DFT results

compound & symmetry & case & theory & remark & result & experimental value \\
\hline
AgZn2GaTe4 & I-42m & - & hybrid DFT (HSE06) & - & computed E_gap 1.66 eV & - \\
Zr4AlC2 & Cmcm & - & DFT (r2SCAN) & - & G-modulus 101 GPa; modulus of elasticity 247 GPa & - \\
Ag2Cd3Br8 & R-3m & - & r2SCAN+rVV10 & - & ρ_calc 5.39 g/cm3; decomposition energy (negative if stable) 36 meV per atom; cohesive energy (E_coh) 2.53 eV per atom & - \\
LiRhSeS & R3m & - & DFT (r2SCAN) & - & average volume per atom 17.2 Å^3/atom & - \\
BiCdO2Br & P4mm & (001) face & r2SCAN+rVV10 & - & surface energy 0.60 J m-2 & - \\
MgSc2HfTe6 & I41/amd & - & r2SCAN+rVV10 & - & average volume per atom 31.8 Å^3/atom & - \\
Cd2SnGeN4 & I-4 & (102) face & DFT (r2SCAN) & may be polar & surface energy 1.52 J m-2 & - \\
RbGa3O5 & P212121 & interstitial H & r2SCAN, against HSE06's band edges & - & E_C − E_D 0.27 eV; E_A − E_V 3.90 eV; depth of the defect's deepest level from the nearer band edge 0.27 eV; formation energy of H_i⁺ at the VBM relative to H2 gas -2.38 eV & - \\
Rh2Ir5Sn6Po2 & P-3m1 & - & DFT (r2SCAN) & - & average volume per atom 21.0 Å^3/atom & - \\
NaCdZn2AlSe5 & P212121 & - & DFT (r2SCAN) & - & G-modulus 22 GPa; modulus of elasticity 56 GPa & - \\
MoO3 & P-421c & - & r2SCAN+U & - & average volume per atom 13.3 Å^3/atom & MoO3 (Pnma): volume 12.69 Å³/atom (diffraction) \\
Ti4P3 & I-43d & - & DFT (r2SCAN) & - & compression modulus 158 GPa & - \\
SrYMgTaO6 & P-1 & - & r2SCAN+U, scaled to measurement & - & r²SCAN+U emission energy E_em of Mn²⁺ 1.62 eV & - \\
Pt6TlGa5 & P-62m & - & DFT (r2SCAN) & - & compression modulus 146 GPa & - \\
PdS2 & P21/c & - & hybrid DFT (HSE06) & - & computed E_gap 1.49 eV & PdS2 (Pbca): band gap 0.7 eV \\
Hf2Co3Ga & P63/mmc & - & DFT (r2SCAN) & - & computed E_gap 0.00 eV & - \\